Computed values

[r²SCAN+rVV10] 2H-WS2 [P63/mmc]: cell volume per atom = 18 Å³/atom [lab value: volume = 17.68 Å³/atom (diffraction)]
[MEAM (force field)] Mn2FeCo [Immm, orthorhombic]: cell volume per atom = 12 Å³/atom
[DFT (PBE)] Cs4BiSbCl12 [P-3m1, trigonal]: crystal density = 3.117 g/cm³, average nearest-neighbour interatomic distance = 2.777 Å, lattice constant a = 7.690 Å, lattice parameter c = 13.40 Å, ⟨dNN⟩ (Sb site, 6-fold coordination) = 2.417 Å
[DFT (PBE)] Ru2SnSeS2 [Pc, monoclinic], (010)-plane biaxial strain: -1%: ΔE vs. the undeformed cell = 2.915 meV per atom, mean in-plane normal stress in the tension-positive convention = -2.477 GPa
[MACE-MPA-0 (machine-learned potential)] Ta2AsP [P-6m2, hexagonal]: incompressibility = 192 GPa
[TPSS] beta-copper monochloride, +1% biaxial (0001) strain at constant perpendicular cell length: calculated direct gap Eg,dir = 0.712 eV [lab value: unstrained CuCl (F-43m): band gap = 3.39 eV (2 K)]
[DFT (LDA)] SrPbO2 [P4/mmm]: calculated VBM–CBM gap = 0.2 eV
[WC] YSc2Ga2N5 [R-3m, rhombohedral]: electron effective mass = 0.40 mₑ
[DFT (PBE)] WMoTe2S2, ultrathin sheet, biaxial in-plane strain ε = +2.4%: DOS within ~0.2 eV of EF = 0.341 states/eV per atom, ΔE vs. the undeformed cell = 14.53 meV per atom, average in-plane stress (tensile positive) = 2.739 N/m
[PET-MAD-S 1.6 (machine-learned potential)] NaHfAl4 [Pm, monoclinic]: incompressibility = 74 GPa
[DFT (LDA)] TiReFeNi [P4mm, tetragonal]: crystal density = 11.77 g/cm³, average nearest-neighbour interatomic distance = 2.471 Å, lattice constant a = 3.003 Å, lattice parameter c = 5.456 Å, ⟨dNN⟩ (Ni site, 14-fold coordination) = 2.660 Å
[DFT (PBEsol)] Cs2FCl [P4/mbm, tetragonal]: direction-averaged hole mass mh (harmonic mean) = 1.284 mₑ